DFT results

oxammite (C₂H₁₀N₂O₅) was studied in HSE06+D3(BJ), where its electron effective mass equals 1.68 m₀.
Within rVV10, BaCaRuBO₆ in F-43m, #216 (remark: not the ground state) is found to have a cell volume per atom of 11.0 A^3/atom.
FePtAl₂ in P4/mmm, #123 was studied in DFT-PBEsol, where its C13 equals 146.8 GPa, its C33 equals 332.4 GPa, its C44 equals 120.0 GPa, its Poisson's ratio (Hill) equals 0.298, its longitudinal sound speed in the polycrystalline material equals 5.722 km s⁻¹ and its S-wave velocity of the polycrystalline material equals 3.068 km s⁻¹.
In the lab, MnNi3 (Pm-3m) shows an ordered moment of 3.5 μB (for Mn, neutron diffraction). MnNi₃ in Pmmn, #59 was studied in DFT-r2SCAN, where its DOS within ~0.2 eV of E_F equals 0.805 states/eV per atom, its spin polarization near the Fermi level equals -58.24 % and its maximum local spin moment equals 3.526 μ_B.
Within HSE06+D3(BJ), S₂As₂O₉ in P2₁/c, #14 (under 0.5 GPa) is found to have a computed direct gap E_g,dir of 6.104 eV and a harmonic mean of the directional hole effective masses of 2.128 m₀.
Ag₂AlH₅ in P4/mmm, #123 was studied in DFT-PBEsol (remark: without LO-TO splitting), where its ω_max(Γ) equals 2652 1/cm.
Na2BaSrB2O6 in Cm was studied in DFT-r2SCAN, where its cell volume per atom equals 12.9 A^3/atom.
Ca₂PtRhSi₂ in P2₁/m, #11 (+1.5% biaxial strain parallel to (001), zero out-of-plane strain) was studied in r2SCAN-L, where its DOS within ~0.4 eV of E_F equals 0.599 states/eV per atom.
Within GFN1-xTB (tight binding), Nb₂W₂S₇Te in P3m1, #156 is found to have a DOS within ~0.4 eV of E_F of 0.562 states/eV per atom.
Within HSE06@PBE, Li₄HgP₂ in R-3m, #166 is found to have a computed direct gap E_g,dir of 2.219 eV.
Sr₂Mg₅Si₃ in P4mm, #99 was studied in DFT-HSE06, where its DOS within ~0.2 eV of E_F equals 0.188 states/eV per atom.
Within PET-OMat-S (machine-learned potential), LiS in I4/mmm is found to have a cell volume per atom of 20.9 A^3/atom.
GaAlBP3 in Cm (on the lattice of GaAlBAs3) was studied in DFT-HSE06, where its S-wave velocity of the polycrystalline material equals 4.649 km s⁻¹ and its elastic Debye temperature θ_D equals 563.1 K.
Experiment gives FeCo2Ga (Fm-3m) a volume of 11.80 Å³/atom (diffraction). FeCo₂Ga in P4/mmm, #123 was studied in DFT (LDA), where its cell volume per atom equals 10.8 A^3/atom.
Fe₃Sn in P6₃/mmc, #194 (uniaxial strain ∥ [1-100]: +1%) was studied in DFT-PBEsol, where its average Poisson strain equals -0.289 %.
Within DFT (LDA), PbSnTe2 in C2/m (remark: doubtful: it includes the strain energy of another functional's geometry) is found to have a ΔE relative to the C2/m configuration of 0.331 meV per atom.